Computed values

We ran LDA on CsZnGaF$_{6}$ (P312, #149) and found that its cell volume per atom is 16.7 Å^3/atom. When V$_{3}$Li (Cmmm, #65) is calculated with SevenNet-l3i5 (machine-learned potential), the cell volume per atom is 13.8 Å^3/atom. When SrAgIn2 (R3m) is calculated with PET-OMAD-S (machine-learned potential), the cell volume per atom is 27.6 Å^3/atom. We ran PBEsol on B11 TiCu (+1.2% biaxial strain in the (100) plane) and found that its cell volume per atom is 14.0 Å^3/atom. In the lab, unstrained TiCu (P4/nmm) shows a volume of 14.22 Å³/atom (diffraction). When Ba10LaEu (I4/mmm) is calculated with r²SCAN, the cell volume per atom is 60.7 Å^3/atom. When Ti$_{4}$CoPd (P4/mmm, #123) is calculated with HSE06, the cell volume per atom is 15.3 Å^3/atom. When RuAl2 (I4/mmm) is calculated with PBEsol (remark: doubtful: it relaxed to a cell whose proportions differ from the given one's by over 8%), the cell volume per atom is 13.7 Å^3/atom. We ran r²SCAN on AlB$_{4}$P$_{3}$As$_{2}$ (R3m, #160) and found that its cell volume per atom is 14.1 Å^3/atom. When MgCd$_{2}$S$_{2}$Te (P3m1, #156) (at 6 GPa) is calculated with PBEsol, the cell volume per atom is 24.5 Å^3/atom. We ran r²SCAN on Ga$_{2}$SnS (I-42d, #122) and found that its cell volume per atom is 25.0 Å^3/atom. We ran OFR2 on B8 magnesium telluride and found that its cell volume per atom is 25.5 Å^3/atom. As measured, MgTe (P63mc) has a volume of 32.42 Å³/atom (diffraction). When Pd$_{2}$Ni$_{4}$Zn$_{5}$Cd (I4/mmm, #139) is calculated with r²SCAN, the cell volume per atom is 12.9 Å^3/atom. When Sr$_{3}$Cu$_{2}$O$_{5}$ (Immm, #71) is calculated with r²SCAN, the cell volume per atom is 13.9 Å^3/atom. We ran N12 on Nb$_{4}$V$_{3}$WAl$_{4}$ (P2/m, #10) and found that its cell volume per atom is 15.5 Å^3/atom. When Ta$_{5}$Ni$_{2}$ (I4/mmm, #139) is calculated with r²SCAN, the cell volume per atom is 15.9 Å^3/atom. We ran HSE12 on V$_{6}$RhNi (Pm-3, #200) and found that its cell volume per atom is 12.7 Å^3/atom.